Formula & Space group & expt. & Theory & Result \\
\hline
LiCoSe$_{2}$ & I$\bar{4}$2d & - & r²SCAN+rVV10 & largest atomic moment 2.15 μB; magnetisation 0.00 T; size of the spin polarisation at Fermi level 0.0 %; lead of parallel spins over the best other order -102.3 meV per magnetic atom \\
TiSnS$_{3}$ & P2$_{1}$/m & - & r²SCAN+rVV10 & density 3.66 g/cm³; energy above competing phases 55 meV/atom; cohesive energy 4.59 eV/atom \\
CaRhIrAs$_{2}$ & I$\bar{4}$m2 & - & r2SCAN meta-GGA & density 8.58 g/cm³; cohesive energy 4.82 eV/atom; states at Fermi level 0.38 per eV per atom \\
MnO & P$\bar{6}$m2 & MnO (Fm-3m): volume 10.99 Å³/atom (diffraction) & r²SCAN+U & volume 11 Å³ per atom \\